First-principles data

PtV3N (Pm-3m), H replacing N (H(N)), substituted fraction x = 1/7 / HSE / density of states within about 0.4 eV of the Fermi energy: 0.604 states/eV per atom
ordered In0.5Al0.5As0.75Sb0.25 (P3m1), Bi replacing Sb (Bi(Sb)), substituted fraction x = 1/4 / GGA-PBEsol / energy of substitution: 0.53 eV
Hf3Cu6Ga5 (C2/m), neutral Ga vacancy (5-fold site), 28-atom cell, from the pure elements / HSE (remark: doubtful: it includes the strain energy of another functional's geometry) / formation energy E_f: 2.11 eV
Pb3SSe2 (P2_1/m) / optPBE-vdW / calculated VBM–CBM gap: 0.56 eV
LaRhAsO (P4/nmm), (100) surface, 4.1 Å film / PBEsol+DMFT / largest persistent d-electron local moment in the paramagnet: 0.151 μB / highest instantaneous on-site magnetic moment of the d electrons: 1.206 μB / m*/m_band: 1.099
ZrV2B2 (I4/mmm) / GGA-PBEsol / calculated VBM–CBM gap: 0.00 eV
tetragonal H4NI / r2SCAN+D3(BJ) / calculated smallest valence-to-conduction band gap at the same k-point: 4.247 eV
K2Mg2AsBi (P4mm) / r²SCAN / electron effective mass: 0.14 m_e
LaMg8Ca3 (R3m), Mn replacing Mg (Mn(Mg)) (site 1 of 4), substituted fraction x = 1/32 / GGA-PBEsol / length of lattice vector a: 6.141 Å / length of lattice vector c: 30.09 Å / average distance from the impurity site to the 6 nearest atoms: 2.984 Å / relative change in volume per atom: -0.930 %
TlSe-type In0.5Ga0.5Te, Sb replacing Ga (Sb(Ga)), substituted fraction x = 1/8 / HSE / calculated largest spacing between adjacent energy levels near the Fermi level: 0.266 eV / calculated gap between the highest occupied and lowest unoccupied levels: 0.266 eV
Sc5ZrAu4 (P4/mmm), (110) surface, 9.4 Å film / r2SCAN+SOC (remark: doubtful: it includes the strain energy of another functional's geometry) / E_surf: 1.22 J/m^2
Ba2Pb (Pnma), (001) surface, 10.6 Å film / r²SCAN / mean distance to the closest neighbouring atom: 3.571 Å / film thickness t from the outermost nuclear positions: 9.400 Å / smallest interatomic separation: 3.475 Å
Cu2HgSnTe4 (I-42m), Si substituting for Te, 1 in 16 / N12 / energy of substitution: 1.86 eV
PdMnSrAs2 (I-4m2), (100) face, 4.2 Å thick film / GGA-PBEsol / mean distance to the closest neighbouring atom: 2.529 Å / film thickness t from the outermost nuclear positions: 5.282 Å / smallest interatomic separation: 2.382 Å
Co8MoNb3 (Cm), neutral Co vacancy (V(Co)) (site 2 of 6), vs. pure elements, 36 atoms/cell / GGA-PBEsol / formation energy E_f: 2.04 eV
PdAu4In (C2/m), (100) surface, 13.0 Å film / r2SCAN+SOC / density of states within about 0.2 eV of the Fermi energy: 0.350 states/eV per atom
Y4La (R-3m), (10-11) face, 9.2 Å thick film / GGA-PBEsol / E_surf: 1.14 J/m^2
SrZrPI (R3m) / PET-MAD-S 1.6 (machine-learned potential) / average volume per atom: 27.3 Å³ per atom
Ag5MgCa (I-4m2), Cd replacing Mg (Cd(Mg)), substituted fraction x = 1/4 / GGA-PBEsol / density of states within about 0.4 eV of the Fermi energy: 0.360 states/eV per atom
MoRb2KSe4 (I-42m) / r²SCAN / average volume per atom: 34.3 Å³ per atom
Co2CuAl3 (P4/mmm) / BLYP / density of states within about 0.2 eV of the Fermi energy: 0.398 states/eV per atom
OsCeSi3 (I4mm), (100) face, 6.2 Å thick film / HSE / density of states within about 0.2 eV of the Fermi energy: 0.580 states/eV per atom
chalcopyrite cadmium germanium arsenide, Te replacing As (Te(As)), substituted fraction x = 1/16 / HSE / calculated largest spacing between adjacent energy levels near the Fermi level: 0.301 eV / calculated gap between the highest occupied and lowest unoccupied levels: 0.000 eV; vs measured: undoped CdGeAs2 (I-42d): band gap 0.57 eV
AlB2-type niobium diboride (P6/mmm) / PET-OMAD-S (machine-learned potential) / average volume per atom: 9.1 Å³ per atom